{"compound": "In₃AlP₃Sb", "space_group": "Pmm2", "system": "at the lattice parameters of In₃AlAs₃Sb", "method": "r²SCAN", "mean distance to the nearest neighbour [Å]": 2.563, "mean distance from the P site to its 4 nearest neighbours [Å]": 2.611}
{"compound": "boron iodide (BI₃)", "space_group": "P6₃/m", "method": "HSE06+D3", "remark": "without LO-TO splitting", "highest zone-center phonon [cm⁻¹]": 707}
{"compound": "BP", "space_group": "P-6m2", "method": "rVV10", "calculated band gap [eV]": 0.69, "observed": "BP (F-43m): band gap 2.1 eV"}
{"compound": "hexagonal zirconium monoxide", "space_group": "P-62m", "system": "+1.8% [0001]/[1-100] shear strain", "method": "PET-OMat-S (machine-learned potential)", "lowest optical phonon at the zone centre (negative if imaginary) [cm⁻¹]": 188.9}
{"compound": "AgCu₅ intermetallic", "space_group": "P4/mmm", "system": "under uniaxial strain of -1.5% in the [110] direction", "method": "GGA-PBEsol", "remark": "doubtful: the k-mesh, or the interpolation on it, may be too coarse", "energy relative to the unstrained cell [meV/atom]": 0.367, "uniaxial stress, positive in tension [GPa]": -0.669}
{"compound": "Ga5P2Sb3", "space_group": "I-4m2", "method": "HSEsol", "calculated band gap [eV]": 0.81, "observed": "GaP0.40Sb0.60 (alloy, zinc blende, F-43m): band gap 1.04 eV (film, 300 K, spectroscopic ellipsometry)"}
{"compound": "NiAs-type magnesium telluride", "method": "SevenNet-0 (machine-learned potential)", "volume [Å³ per atom]": 27.0, "observed": "MgTe (P63mc): volume 32.42 Å³/atom (diffraction)"}
{"compound": "tetragonal manganese mononitride", "system": "under uniaxial strain of +1.5% in the [110] direction", "method": "HSE", "volume [Å³ per atom]": 9.5}
{"compound": "strontium zinc germanide (SrZn₂Ge₂)", "space_group": "P-3m1", "method": "GGA-PBEsol", "formation energy [eV per atom]": -0.21}
{"compound": "cesium potassium gold fluoride (Cs₂KAuF₆)", "space_group": "Fm-3m", "method": "r²SCAN", "remark": "doubtful: the cells may be in different spin or electronic states, so their differences needn't come from the stated change; without LO-TO splitting", "highest zone-center phonon [cm⁻¹]": 471}
{"compound": "niobium gold gallium carbide (Nb₄AuGaC₂)", "space_group": "P-6m2", "method": "GGA-PBEsol", "lowest optical phonon at the zone centre (negative if imaginary) [cm⁻¹]": 72.57, "resistivity from phonons at 300 K (in the basal plane) [μΩ cm]": 17.05, "resistivity from phonons at 300 K (along c) [μΩ cm]": 108.7, "electron-phonon coupling constant λ": 0.299, "electrons' mean free path at 300 K [nm]": 7.764}
{"compound": "PtCu intermetallic", "space_group": "Pm-3m", "method": "HSE", "formation energy [eV per atom]": -0.14}
{"compound": "Be₃Zn₅S₅Se₃", "space_group": "P3m1", "method": "r²SCAN", "density [g/cm³]": 4.145, "mean distance to the nearest neighbour [Å]": 2.245, "lattice constant a [Å]": 3.750, "lattice constant c [Å]": 24.70, "mean distance from the Be site to its 4 nearest neighbours [Å]": 2.214}
{"compound": "HfMoSi₄C₆", "space_group": "Pmm2", "method": "PBEsol+DMFT", "calculated band gap [eV]": 0.00}
{"compound": "ferroelectric LN", "system": "-0.5% (11-20) biaxial strain", "method": "PET-OMat-S (machine-learned potential)", "remark": "without LO-TO splitting", "highest zone-center phonon [cm⁻¹]": 854, "observed": "unstrained LiNbO3 (R-3): highest zone-centre phonon 738 cm⁻¹ (powder, Raman scattering)"}
{"compound": "yttrium hafnium carbide (Y₂HfC₃)", "space_group": "I4/mmm", "method": "HSE", "calculated band gap [eV]": 0.00}
{"compound": "zinc silicate-V", "space_group": "Imma", "method": "r²SCAN", "static dielectric constant": 11.7, "observed": "Zn2SiO4 (willemite, R-3): static permittivity 6.5 (ceramic, microwave frequency, up to 97% dense)"}
{"compound": "MgGeZn₂S₂O₂", "space_group": "Pmm2", "method": "MACE-MPA-0 (machine-learned potential)", "volume [Å³ per atom]": 18.8}
{"compound": "LuSbI6", "space_group": "C2", "system": "+2% biaxial strain in the (001) plane", "method": "HSE06+D3(BJ)", "lowest optical phonon at the zone centre (negative if imaginary) [cm⁻¹]": 35.52}
{"compound": "cesium lithium sulfide (CsLiS)", "space_group": "P4/nmm", "method": "HSE", "calculated band gap [eV]": 3.66}
{"compound": "potassium hexafluoroarsenate (KAsF₆)", "space_group": "R-3", "system": "[0001] axis strained by +3%, remaining dimensions unchanged", "method": "r²SCAN", "remark": "without LO-TO splitting", "highest zone-center phonon [cm⁻¹]": 676, "observed": "unstrained KAsF6 (R-3): highest zone-centre phonon 703 cm⁻¹ (powder, infrared absorption)"}
{"compound": "NiLi", "space_group": "Pm-3m", "method": "MS2", "volume [Å³ per atom]": 10.5}
{"compound": "Sc₄BiSb₃Te₄", "space_group": "I4mm", "system": "at the lattice parameters of Sc₄BiSb₃Se₄", "method": "HSE", "density of states within about 0.4 eV of the Fermi level [states/eV per atom]": 0.325}
{"compound": "Pd₂Cu₂Zn intermetallic", "space_group": "I4/mmm", "method": "PET-OMat-S (machine-learned potential)", "formation energy [eV per atom]": -0.30}